According to DFT (PBEsol), Te substituting for Ca in Ca2CuO3 (Immm) (1 in 10) has a density of states within about 0.4 eV of the Fermi level of 0.218 states/eV per atom.

At the vdW-DF-C09 level, a neutral Al vacancy in Al3PO7 (R3m) (33-atom cell, from the pure elements) shows a formation energy of 12.82 eV.

At the DFT-LDA level, the (11-20) facet of CoAu3Al6 (P3m1) (6.3 Å film) shows a work function of 4.83 eV.

According to DFT (PBEsol), the (100) surface of NbRuNiAl (I-4m2) (8.0 Å film) has a surface energy of 2.47 J/m².

At the PET-OMat-S (machine-learned potential) level, Pb substituting for Sn in Ni3Sn (I4/mmm) (1 in 8) shows a substitution energy of 1.36 eV.

According to DFT (PBEsol), VCrFe10Pd4 (Cmmm) (remark: doubtful) has a formation energy of 0.03 eV per atom.

According to rVV10, Au substituting for Pd in SrPdIn4 (P2_1/m) (1 in 4) has a density of states within about 0.4 eV of the Fermi level of 0.389 states/eV per atom.

According to DFT-LDA, Mo2Se3Te (Pm) has a calculated band gap of 0.00 eV. In experiments on Mo2Se3Te (alloy, P63/mmc), the optical gap is 1.42 eV (1 layer, photoluminescence peak).

According to PET-OMat-S (machine-learned potential), Ni5SnAs2 (Immm) has a formation energy of -0.24 eV per atom.

At the r2SCAN meta-GGA level, NaBiW2O8 (C2/m) shows a volume of 13.4 Å³ per atom.

At the HISS level, Ge substituting for Sn in a sheet of Ac2SnAt2 (1 in 7) shows a calculated widest gap near the Fermi level of 0.965 eV and a calculated gap between filled and empty levels of 0.965 eV.

At the DFT (PBEsol) level, LaAuO (P4/nmm) shows a shear modulus (Hill average) of 20.48 GPa, a Young's modulus (Hill average) of 56.79 GPa, an elastic constant C11 of 127.8 GPa, an elastic constant C12 of 58.44 GPa, an elastic constant C13 of 63.85 GPa and an elastic constant C33 of 123.5 GPa.